DFT results

HfZr2TiO8 (C222), uniaxially strained by -0.8% along [001] by DFT (PBEsol) -> volume 13.4 A^3/atom
Y2PbTiO6 (R32) by optB88-vdW -> formation energy -3.03 eV/atom
Ti3CrMo2N6 (P-6), +0.75% (0001) biaxial strain by DFT (PBEsol) -> ε_⊥ (normal to the (0001) plane) -0.343 %
MnTe (P63/mmc), +1% (0001) biaxial strain by SevenNet-l3i5 (machine-learned potential) (remark: doubtful: it relaxed to a cell whose proportions differ from the given one's by over 8%) -> E(ε) − E(0) 1.360 meV atom⁻¹, mean biaxial stress (tension positive) 0.963 GPa
VZr2TaSi4 (Pmmm) by DFT (PBEsol) -> formation energy -0.44 eV/atom
MnNiP2S6 (C2) by HSE06 hybrid DFT -> highest spin magnetic moment among all atomic sites 4.427 Bohr magnetons
W3Pt (Cmmm), at 4.5 GPa by DFT (PBEsol) -> volume 15.3 A^3/atom
ScInSi2O7 (C2/c) by r²SCAN+rVV10 -> orientationally averaged effective hole mass (harmonic average) 2.721 m_e
K6ZnTe4 (P63mc) by PET-OMat-S (machine-learned potential) (remark: without LO-TO splitting) -> highest optical phonon frequency at Γ 148 cm^-1
K2MoCl6 (Fm-3m) by DFT (PBEsol) -> density 2.794 g/cc, mean NN distance 2.603 Å, cell parameter a 9.725 Å, average nearest-neighbor distance at the 6-coordinate Mo site 2.365 Å; vs experiment: a = 9.85 Å (K2PtCl6 type)
Ta2W2MoN5 (P3m1), +2.4% biaxial strain in the (0001) plane, other dimensions held by DFT (PBEsol) (remark: doubtful) -> E(ε) − E(0) 29.32 meV atom⁻¹
TiO2 (Pnma), +2.25% [100]/[010] shear strain by DFT (PBE) -> orientationally averaged effective hole mass (harmonic average) 2.795 m_e, E(ε) − E(0) 0.567 meV atom⁻¹, shear stress 0.476 GPa; vs experiment: unstrained TiO2 (anatase, I41/amd): hole mass = 0.8 m_e
WMoS3Se (Cm), +1.5% (100) biaxial strain by r²SCAN+D3(BJ) (remark: doubtful) -> electron effective mass 0.55 m_e
geikielite (MgTiO3) (R-3), keeping the MgGeO3 lattice by DFT (PBEsol) -> bulk modulus 207 GPa; vs experiment: MgTiO3 (R-3): bulk modulus = 161 GPa (single crystal, high-pressure single-crystal X-ray diffraction)
CuGaS2 (P3m1) by SevenNet-l3i5 (machine-learned potential) -> Hill-averaged shear modulus G_H 25.54 GPa, polycrystalline Young's modulus (Hill) 68.21 GPa, elastic modulus C11 104.4 GPa, elastic modulus C12 58.20 GPa, elastic modulus C13 39.26 GPa, elastic modulus C33 139.5 GPa
GeSb2SeTe3, nanosheet by WC (remark: doubtful) -> ionisation energy 5.01 eV
cubic BSb by r²SCAN+D4 -> volume 18.0 A^3/atom
ZrTa4C5 (C2/m) by DFT (PBE) -> cell parameter a 10.60 Å, cell length b 3.194 Å, c-axis lattice parameter 7.830 Å, density 12.60 g/cc, mean NN distance 2.235 Å, cell angle beta (conventional cell) 119.5 deg
CdI2-type SnSe2, +2.4% equibiaxial strain in (0001), other strain components zero by PBE+D3(BJ) -> mean NN distance 2.756 Å, minimum first-shell coordination distance d_min of Sn 2.756 Å, distance from tin to the furthest atom in its first coordination sphere 2.756 Å
Mo5S4Se6 (P-3m1), keeping the Sn5S4Se6 lattice by rev-vdW-DF2 -> net spin moment 0.05 μ_B/atom
Ta4WTiC6 (C2/m), +2.4% biaxial strain in the (100) plane by DFT (PBE) -> density of states within about 0.4 eV of the Fermi energy 0.349 states/eV per atom, E(ε) − E(0) 22.63 meV atom⁻¹, mean biaxial stress (tension positive) 13.59 GPa
InGaS2 (P63mc) by PET-MAD-S 1.6+D3(BJ) (machine-learned potential) -> elastic modulus C44 11.18 GPa
Cd5ZnO6 (P-3m1), at 20 GPa by r2SCAN meta-GGA -> volume strain ε_V -9.677 %
ScBi2SbS6 (R3m) by PET-OMAD-S+D3(BJ) (machine-learned potential) -> volume 22.5 A^3/atom
Ta2O5 (Cmmm), uniaxial ε_[100] = +3%, ε_⊥ = 0 by r2SCAN meta-GGA (remark: doubtful) -> electron effective mass 0.44 m_e
MnGeO3 ilmenite by HSE06 hybrid DFT -> calculated lowest direct bandgap 3.528 eV, highest spin magnetic moment among all atomic sites 4.548 Bohr magnetons; vs experiment: ordered moment = 4.6 μB (for Mn, 4.2 K, time-of-flight neutron powder diffraction)
HfTiO4 (R-3m), at 20 GPa by TASK -> calculated E_g 2.38 eV; vs experiment: HfTiO4 (orthorhombic, Pbcn): optical gap = 3.42 eV (film, annealed, indirect allowed transition, XPS Hf:Ti 0.38:0.62, optical absorption)
AuAlCl4 (C2/m), at 4 GPa by CHGNet 0.3.0+D3(BJ) (machine-learned potential) -> volume 20.3 A^3/atom
Ba2FeWO6 (Fm-3m), +2% (001) biaxial strain by DFT (PBEsol) -> volume 13.4 A^3/atom; vs experiment: unstrained Ba2FeWO6 (Fm-3m): volume = 13.46 Å³/atom (diffraction)
MgSnN2 (P-4m2) by DFT (PBE) -> bulk modulus 124 GPa
cubic LaFeO3 (Pm-3m), at 2.5 GPa by DFT (PBE) (remark: doubtful) -> net spin moment 0.60 μ_B/atom; vs experiment: LaFeO3 (orthorhombic perovskite, Pnma) at ambient pressure: saturation moment per atom = 0.0088 μB (single crystal, in a saturating field, weak ferromagnetic moment of canted antiferromagnet, bulk)
K2SnWO6 (P4/mmm) by PET-OMat-S (machine-learned potential) (remark: without LO-TO splitting) -> highest optical phonon frequency at Γ 782 cm^-1